ZrBi (Cmcm): theory against experiment

Volume: calculated: DFT-PBE 25.54 Å³/atom; rev-vdW-DF2 25.09 Å³/atom; r2SCAN+rVV10 25.03 Å³/atom; DFT (LDA) 23.93 Å³/atom; DFT-r2SCAN 25.37 Å³/atom; vdW-DF3-opt2 25 Å³/atom; r2SCAN+D4 25.19 Å³/atom; vdW-DF-cx 24.62 Å³/atom | lab: 24.80 Å³/atom (293 K, diffraction)